Computed values

## TiP4 [C2/m]
PBEsol results
longitudinal sound speed in the polycrystalline material: 7.736 km s⁻¹
polycrystalline transverse sound velocity: 4.528 km s⁻¹
θD from elastic constants: 587.9 K

## SrLuCo₄Ge₄ [Cmmm]
HSEsol results
longitudinal sound speed in the polycrystalline material: 5.419 km s⁻¹
polycrystalline transverse sound velocity: 3.230 km s⁻¹
θD from elastic constants: 427.5 K

## MgScPtRh [F4̄3m]
PET-OMAD-S (machine-learned potential) results
longitudinal sound speed in the polycrystalline material: 4.373 km s⁻¹
polycrystalline transverse sound velocity: 1.929 km s⁻¹
θD from elastic constants: 258.8 K

## Co₄P₄SeS₃ [R3]
PBEsol results
longitudinal sound speed in the polycrystalline material: 7.847 km s⁻¹
polycrystalline transverse sound velocity: 4.840 km s⁻¹
θD from elastic constants: 675.3 K

## InAl₃As₂SbP [Pm]
PBEsol results
longitudinal sound speed in the polycrystalline material: 5.123 km s⁻¹
polycrystalline transverse sound velocity: 2.841 km s⁻¹
θD from elastic constants: 322.5 K

## Sc₆Ga₂O [Fm3̄m]
PBEsol results
longitudinal sound speed in the polycrystalline material: 5.910 km s⁻¹
polycrystalline transverse sound velocity: 3.341 km s⁻¹
θD from elastic constants: 421.6 K

## Ba₂LaLuPd₄P₄ [C2/m]
PBEsol results
longitudinal sound speed in the polycrystalline material: 4.411 km s⁻¹
polycrystalline transverse sound velocity: 2.260 km s⁻¹
θD from elastic constants: 272.4 K

## IrPd3 [Pm-3m]
SevenNet-0 (machine-learned potential) results
longitudinal sound speed in the polycrystalline material: 4.364 km s⁻¹
polycrystalline transverse sound velocity: 1.990 km s⁻¹
θD from elastic constants: 269.6 K

## Ga₃AlPBiAs₂ [Pm]
PBEsol results
longitudinal sound speed in the polycrystalline material: 4.552 km s⁻¹
polycrystalline transverse sound velocity: 2.591 km s⁻¹
θD from elastic constants: 297.2 K

## Ca₂Pd₄SiGeAs₂ [Amm2]
PBEsol results
longitudinal sound speed in the polycrystalline material: 4.568 km s⁻¹
polycrystalline transverse sound velocity: 2.109 km s⁻¹
θD from elastic constants: 269.7 K

## Sr₆SnPbNF [F4̄3m]
SevenNet-0 (machine-learned potential) results
longitudinal sound speed in the polycrystalline material: 3.214 km s⁻¹
polycrystalline transverse sound velocity: 1.741 km s⁻¹
θD from elastic constants: 186.6 K

## Fe₃Ti₂Si [P3̄m1]
PBEsol results
longitudinal sound speed in the polycrystalline material: 7.796 km s⁻¹
polycrystalline transverse sound velocity: 4.494 km s⁻¹
θD from elastic constants: 657.3 K

## ScZrSi₄ [F4̄3m]
MACE-MPA-0 (machine-learned potential) results
longitudinal sound speed in the polycrystalline material: 5.618 km s⁻¹
polycrystalline transverse sound velocity: 2.253 km s⁻¹
θD from elastic constants: 303.1 K

## CoNiIn₂ [P4/mmm]
PBEsol results
longitudinal sound speed in the polycrystalline material: 4.694 km s⁻¹
polycrystalline transverse sound velocity: 2.355 km s⁻¹
θD from elastic constants: 320.5 K

## NbPt₂Ge₃ [Pm]
PBEsol results
longitudinal sound speed in the polycrystalline material: 4.399 km s⁻¹
polycrystalline transverse sound velocity: 2.207 km s⁻¹
θD from elastic constants: 288.9 K

## Ba₂Ca₆Zn₃Ag [I4mm]
PBEsol results
longitudinal sound speed in the polycrystalline material: 3.493 km s⁻¹
polycrystalline transverse sound velocity: 2.035 km s⁻¹
θD from elastic constants: 212.9 K

## In₂AlP₂As [Cm]
PBEsol results
longitudinal sound speed in the polycrystalline material: 5.065 km s⁻¹
polycrystalline transverse sound velocity: 2.768 km s⁻¹
θD from elastic constants: 316.9 K

## Zr₃Pt [Pm3̄n]
SevenNet-0 (machine-learned potential) results
longitudinal sound speed in the polycrystalline material: 3.787 km s⁻¹
polycrystalline transverse sound velocity: 1.070 km s⁻¹
θD from elastic constants: 133.0 K

## CsKSe [F4̄3m]
PET-OMat-S+D3(BJ) (machine-learned potential) results
longitudinal sound speed in the polycrystalline material: 2.573 km s⁻¹
polycrystalline transverse sound velocity: 1.226 km s⁻¹
θD from elastic constants: 116.7 K

## Ir [R-3m]
r2SCAN results
longitudinal sound speed in the polycrystalline material: 5.287 km s⁻¹
polycrystalline transverse sound velocity: 2.878 km s⁻¹
θD from elastic constants: 393.4 K
lab value: Ir (Fm-3m): transverse speed of sound = 3.29 km/s (polycrystal); Ir (fcc, Fm-3m): longitudinal speed of sound = 5380 m/s (293 K), Debye temperature = 425 K (0 K)

## TlInCd₂F₄Cl₂ [I4mm]
rVV10 results
longitudinal sound speed in the polycrystalline material: 3.098 km s⁻¹
polycrystalline transverse sound velocity: 1.351 km s⁻¹
θD from elastic constants: 162.9 K

## TiIrCoAl [F4̄3m]
PET-OMat-S (machine-learned potential) results
longitudinal sound speed in the polycrystalline material: 5.390 km s⁻¹
polycrystalline transverse sound velocity: 2.689 km s⁻¹
θD from elastic constants: 376.1 K

## CaAlAg4 [F-43m]
MACE-MPA-0 (machine-learned potential) results
longitudinal sound speed in the polycrystalline material: 3.495 km s⁻¹
polycrystalline transverse sound velocity: 1.581 km s⁻¹
θD from elastic constants: 193.4 K

## Ca2ZnIn3 [Cm]
PBEsol results
longitudinal sound speed in the polycrystalline material: 3.894 km s⁻¹
polycrystalline transverse sound velocity: 2.239 km s⁻¹
θD from elastic constants: 254.4 K